Simulation summary

| compound | space group | case | expt. | theory | remark | result |
|---|---|---|---|---|---|---|
| alpha-V2O5 | Pmmn | Bi substituting for V, 1 in 8 | undoped V2O5 (Pmmn): band gap = 2.1 eV | r2SCAN+rVV10 | doubtful: the cell isn't fully relaxed | calculated maximum gap around the Fermi energy 1.575 eV; calculated E_gap (HOMO-LUMO) 1.575 eV |
| scheelite strontium tungsten oxide | - | iridium dopant on a tungsten site, 1 in 4 | - | r²SCAN | - | calculated maximum gap around the Fermi energy 1.563 eV; calculated E_gap (HOMO-LUMO) 0.530 eV |
| Cd5Zn3S7Se | P3m1 | P substituting for S (site 5 of 7), 1 in 21 | - | GGA-PBEsol | - | calculated maximum gap around the Fermi energy 0.923 eV; calculated E_gap (HOMO-LUMO) 0.000 eV |
| spinel dimagnesium silicate | - | lead dopant on a silicon site, 1 in 8 | undoped Mg2SiO4 (forsterite, Pnma): band gap = 8.4 eV (single crystal) | GGA-PBEsol | - | calculated maximum gap around the Fermi energy 2.614 eV; calculated E_gap (HOMO-LUMO) 2.614 eV |
| AgCuIn2Se4 | I-42m | - | AgCuIn2Se4 (alloy, I-42d): band gap = 1.14 eV (film, optical absorption) | HSE | - | calculated maximum gap around the Fermi energy 0.660 eV; calculated E_gap (HOMO-LUMO) 0.660 eV |
| MgAg2SnS4 | P-42m | cadmium dopant on a silver site, 1 in 8 | - | HSE | - | calculated maximum gap around the Fermi energy 1.367 eV; calculated E_gap (HOMO-LUMO) 0.000 eV |
| NaBiHf2O6 | C2/m | Nb substituting for Hf, 1 in 6 | - | HISS | doubtful | calculated maximum gap around the Fermi energy 2.761 eV |
| Rb2AcLaS4 | P2/m | phosphorus dopant on a sulfur site (next to 2 Ac, 1 La and 3 Rb), 1 in 16 | - | DD-RSH-CAM | doubtful | calculated maximum gap around the Fermi energy 2.040 eV |
| FeSO4 | Pmn21 | neutral O vacancy (site 2 of 3), 24-atom cell | - | r2SCANh | not the ground state | calculated maximum gap around the Fermi energy 2.695 eV; calculated E_gap (HOMO-LUMO) 2.695 eV; M_tot per cell 16 μB; highest spin magnetic moment among all atomic sites 3.636 μB |
| Na2SnBr4 | Cmmm | Pb substituting for Sn, 1 in 4 | - | GGA-PBEsol | - | calculated maximum gap around the Fermi energy 2.541 eV; calculated E_gap (HOMO-LUMO) 2.541 eV |
| Sr2SnO4 | Cmce | Cu substituting for Sn, 1 in 4 | undoped Sr2SnO4 (Cmce): optical gap = 4.6 eV (roughly, at an unstated temperature, by optical absorption) | HSE | - | calculated maximum gap around the Fermi energy 2.595 eV; calculated E_gap (HOMO-LUMO) 1.122 eV; M_tot per cell 1 μB; highest spin magnetic moment among all atomic sites 0.586 μB |
| InGa2As3 | C2221 | magnesium dopant on an indium site, 1 in 4 | - | r²SCAN | - | calculated maximum gap around the Fermi energy 0.712 eV; calculated E_gap (HOMO-LUMO) 0.000 eV |